Calculated properties

Zn3IrAu2 (P4/mmm) was studied in r2SCAN+D3(BJ)-ATM, where its volume per atom equals 15 A^3/atom. Within r2SCAN meta-GGA, LuO3 (Cmcm) is found to have a volume per atom of 11 A^3/atom. Within DFT-LDA, wurtzite GaP (biaxial ε∥ = +1.2%, (10-10) plane) is found to have a volume per atom of 20 A^3/atom. When unstrained GaP (F-43m) is measured, the volume is 20.24 Å³/atom (diffraction). Within r2SCAN meta-GGA, CaZnSn (P6_3mc) is found to have a volume per atom of 24 A^3/atom. Measurements on it find a volume of 23.86 Å³/atom (diffraction). In3Al2P2As3 (Imm2) was studied in optB88-vdW, where its volume per atom equals 26 A^3/atom. Within PET-OMAD-S (machine-learned potential), 2H-SiC (P63mc) (+0.75% biaxial strain in the (11-20) plane) is found to have a volume per atom of 10 A^3/atom. When unstrained SiC (P63mc) is measured, the volume is 10.34 Å³/atom (diffraction). Within BEEF-vdW, CaLa2Ga3 (P4/mmm) (under uniaxial strain of -1.2% in the [001] direction) is found to have a volume per atom of 27 A^3/atom. Within GGA-PBEsol, IrSnTe4 (P-1) is found to have a volume per atom of 27 A^3/atom. AuSn2 (Pnnm) was studied in PET-MAD-S 1.6 (machine-learned potential) (remark: doubtful: it relaxed to a cell whose proportions differ from the given one's by over 8%), where its volume per atom equals 26 A^3/atom. In experiments on AuSn2 (Pbca), the volume is 23.72 Å³/atom (diffraction). wurtz-stannite AgCd2GaS4 was studied in r2SCAN+D4, where its volume per atom equals 23 A^3/atom. In the lab, AgCd2GaS4 (Pmn21) shows a volume of 23.30 Å³/atom (293 K, diffraction). Within GGA-PBEsol, Ti3Mn2Fe (P4/mmm) (biaxial ε∥ = +3%, (001) plane) is found to have a volume per atom of 13 A^3/atom. Within revTPSS, Sc2Al (I4/mmm) is found to have a volume per atom of 21 A^3/atom. Within r2SCAN+rVV10, Cs2K2OAt2 (I4/mmm) is found to have a volume per atom of 41 A^3/atom. Within r2SCAN meta-GGA, InAl2As3 (Imm2) (under 2 GPa pressure) is found to have a volume per atom of 24 A^3/atom. AgCd2GaSe2S2 (Fmm2) was studied in GGA-PBEsol, where its volume per atom equals 24 A^3/atom. Within GGA-PBEsol, MgHg3RhNi (C2/m) is found to have a volume per atom of 20 A^3/atom. LiNi2Si (Fm-3m) was studied in PET-OMat-S (machine-learned potential), where its volume per atom equals 11 A^3/atom. Within SCAN, Zr2InAl (P4/mmm) is found to have a volume per atom of 20 A^3/atom. CuPO2 (I-42d) was studied in MS0, where its volume per atom equals 11 A^3/atom. Within GGA-PBEsol, KNaLiP (R3m) is found to have a volume per atom of 26 A^3/atom. Cs2TiCl6 (Fm-3m) was studied in PET-OMAD-S (machine-learned potential), where its volume per atom equals 29 A^3/atom. Measurements on Cs2TiCl6 (Fm-3m) find a volume of 29.64 Å³/atom (diffraction). Cu5In (P-62m) was studied in AM05, where its volume per atom equals 13 A^3/atom. antifluorite Na2Se was studied in r2SCAN meta-GGA, where its volume per atom equals 26 A^3/atom. In the lab, Na2Se (Fm-3m) shows a volume of 26.31 Å³/atom (diffraction). SrCa2O3 (P-3m1) (under 12 GPa pressure) was studied in MACE-MPA-0+D3(BJ) (machine-learned potential), where its volume per atom equals 14 A^3/atom.